DFT results

crystal, space group, theory, heat of formation [eV/atom], expt.
Li5AgB6C6, R-3m, r²SCAN, -0.33, -
K2OsO4, Amm2, r2SCAN+rVV10, -1.60, -
V3Si2N6, R3m, r²SCAN, -1.19, -
TlCuO, P21/m, r2SCAN+U, -0.60, -
CuPd3O4, Fmmm, r2SCAN+U, -0.71, -
Cu2In9O2N6, I-4m2, r²SCAN, -0.25, -
Pt4PbGe6P6, R-3, PBEsol, -0.45, -
SiTe2O8, C2, HSE06, -1.35, -
Fe2BeAs2, P21/m, r²SCAN, -0.03, -
δ1-MoN, -, r2SCAN+rVV10, -0.48, MoN (phase not stated): formation enthalpy = -70 kJ/mol
SrIrO3, R-3, r²SCAN, -1.72, -
SnS2, Fd-3m, HSE06, -0.42, SnS2 (P-3m1): formation enthalpy = -40 kcal/mol (298 K)
SeS2, P-3m1, HSE06+D3, 0.37, -
YFeB2, Pnma, r²SCAN, -0.42, -
Os2IrAl4, I4/mmm, r²SCAN, -0.71, -
MnB4, P63/mmc, r²SCAN, -0.13, -
YWO4, Cmmm, r2SCAN+U, -2.91, -
GaSiSe, R-3m, r2SCAN+D4, -0.45, -
Na2BiInSe4, P2/c, r²SCAN, -0.88, -
Pd6PH2, Pmma, r²SCAN, -0.27, -
Na5Mn2AlF12, P21/c, r2SCAN+U, -3.17, -
Mn2Ge, Pnma, r²SCAN, -0.17, -
CuTe, P-3m1, r2SCAN+D4, -0.05, "CuTe (Pmmn): formation enthalpy = -23.19 kJ/mol (powder, 298 K, high-speed emf)"
LiSc2MgZn2Ga4Al14, P4mm, r²SCAN, -0.17, -